DFT results

Compound  Space group  Case  Functional  Remark  Result  experiment
NpI3  P63/m  -  PBEsol  not the ground state  mean atomic volume 35.8 A^3/atom  -
TaOF2  P4/mmm, No. 123  -  r²SCAN  -  formation energy from the elements -2.97 eV per atom  -
W4VSi3  I4/mcm, No. 140  -  OFR2  -  mean density of states in a window of roughly ±0.4 eV centred on EF 0.538 states/eV per atom  -
ordered Cs0.5Rb1.5PtSb2  Amm2, No. 38  -  TASK  -  calculated band gap 1.27 eV  -
titanium tritelluride  P4/mmm, No. 123  lattice parameters set to SnTe3 values  PBEsol+DMFT  -  largest long-lived d-shell local moment in the paramagnetic state 1.947 μB; largest equal-time local magnetic moment of any d shell 2.126 μB  -
Al3Ni2U  P6/mmm, No. 191  -  HISS  not the ground state  calculated band gap 0.00 eV  band gap 0 eV (a metal, no gap)
Ru7Rh2Ni  P3m1  -1.5% biaxial strain in the (0001) plane  HSE06  -  calculated band gap 0.00 eV  -
ordered PtS0.6Se1.2Te0.2  P3m1, No. 156  -  HSE06  doubtful: it includes the strain energy of another functional's geometry  formation energy from the elements -0.41 eV per atom  -
ordered Zr0.25Ti0.75Si0.75Ge0.25  Pm, No. 6  -  PET-MAD-S 1.6 (machine-learned potential)  -  mean atomic volume 15.9 A^3/atom  -
WPtS4  P-3m1  -  PBEsol  -  mean density of states in a window of roughly ±0.2 eV centred on EF 0.193 states/eV per atom  -
Al2Ag3PdZr2  P3m1, No. 156  -  r²SCAN  -  mean density of states in a window of roughly ±0.2 eV centred on EF 0.468 states/eV per atom  -
Ag8Ni  I4/mmm, No. 139  -  PBEsol  -  wavenumber of the lowest-lying optical phonon at the Brillouin zone centre (negative if imaginary) 89.31 cm^-1; spectral reflectance at 589 nm 81.70 %; optical constant n at 589 nm 0.949; optical extinction coefficient at a wavelength of 589 nm 4.116; optical extinction coefficient at a wavelength of 193 nm 1.417  -